First-principles data

Crystal	Space group	Functional	Remark	Result	expt.
AgBr (silver bromide)	P4/nmm	HSE06+D3	-	calculated band-gap energy 2.3 eV	AgBr (Fm-3m): band gap = 2.5 eV (powder, UV-vis diffuse reflectance)
La2HgH2	I4/mmm	DFT (r2SCAN)	-	enthalpy of formation -0.7 eV per atom	-
Tl2HfSe3	C2/m	r2SCAN+rVV10	without LO-TO splitting	maximum zone-center phonon frequency (no LO-TO splitting) 195 cm⁻¹	-
GaGeSe	R-3m	r2SCAN+rVV10	-	largest principal effective mass of holes 1.08 m_0; vertical energy spacing from the valence band edge to the next band below 0.13 eV; minimum energy separation to the next conduction band for states near the CBM 1.02 eV; minimum energy spacing between the highest and second-highest valence bands near the band edge 0.03 eV; absolute CBM offset between spin channels 0.00 eV; abs(E_v↑ − E_v↓) 0.00 eV	-